compound  space group  case  observed  functional  remark  top zone-centre optical mode [cm-1]
famatinite Cu3SbS4  -  uniaxial strain ε = +2% along [100]  Cu3SbS4 (I-42m): highest zone-centre phonon 344 cm⁻¹ (film, Raman)  r²SCAN  without LO-TO splitting  313
SrCu2Te2  P-3m1  -  -  HSE06  without LO-TO splitting  142
sulfur dioxide  P212121  applied [001]–[010] shear of +3%  unstrained SO2 (Aea2): highest zone-centre phonon 1322 cm⁻¹ (infrared absorption)  rVV10  without LO-TO splitting  1237
GaAl3AsSb3  P3m1  -  -  PET-OMAD-S (machine-learned potential)  without LO-TO splitting  344
Ge3Sn5  R3m  -  -  MACE-MPA-0 (machine-learned potential)  without LO-TO splitting  204
Zn5Cu4  I4/mmm  at 12 GPa  -  PBEsol  without LO-TO splitting  239
Ba3Lu2O7  I4/mmm  (110) plane strained biaxially by +2%, remaining dimensions unchanged  -  r²SCAN  without LO-TO splitting  506
Cs6OTe2  P-3m1  -  -  r²SCAN  without LO-TO splitting  219
beta-Ge3N4  P63/m  at 15 GPa  Ge3N4 (Fd-3m) at ambient pressure: highest zone-centre phonon 854 cm⁻¹ (polycrystal, Raman)  r2SCAN+D3(BJ)-ATM  without LO-TO splitting  999
orthorhombic magnesium silicon nitride  Pna21  +2.4% axial strain along [100] at fixed cross-section  unstrained MgSiN2 (wurtzite-derived orthorhombic, Pna21): highest zone-centre phonon 1026 cm⁻¹ (powder, Raman)  PBEsol  without LO-TO splitting  932
Sc2AgCu  Cmcm  -  -  PET-OMat-S (machine-learned potential)  without LO-TO splitting  227
InCuAsO4  I-4  on the lattice of AgCuAsO4  -  r²SCAN  without LO-TO splitting  758
hexagonal La2O3  P-3m1  +1.2% shear strain between [0001] and [11-20]  unstrained La2O3 (P-3m1): highest zone-centre phonon 408 cm⁻¹ (single crystal, Raman spectroscopy)  r²SCAN  without LO-TO splitting  443
antiperovskite Sc3InN  Pm-3m  uniaxial strain ε = -2% along [111]  -  PET-MAD-S 1.6 (machine-learned potential)  without LO-TO splitting  461
B19 MoRh  -  -  -  r²SCAN  without LO-TO splitting  219
TiCu2Al  Fm-3m  -  -  PET-OMat-S (machine-learned potential)  without LO-TO splitting  282
HfZnBi  I4/mmm  -  -  PBEsol  without LO-TO splitting  174
VRuRhPt  Pmmm  -  -  PBEsol  without LO-TO splitting  231
Y4AsBiSb2  Cmmm  biaxially strained by -3.6% in the (001) plane  -  r²SCAN  without LO-TO splitting  217
SiGe  P-6m2  -  Si0.5Ge0.5 (diamond-type random alloy, Fd-3m): highest zone-centre phonon 490 cm⁻¹ (film, 300 K, Raman scattering)  GFN1-xTB (tight binding)  without LO-TO splitting  371
Ag2GaBO4  I-4  biaxially strained by -0.75% in the (001) plane  -  HSE06  without LO-TO splitting  891
RuRhZnSn  F-43m  -  -  SOGGA11  without LO-TO splitting  193
YZnPS  R-3m  -  -  rVV10  without LO-TO splitting  290
Y2RuZn  P4/mmm  -  -  PBEsol  without LO-TO splitting  199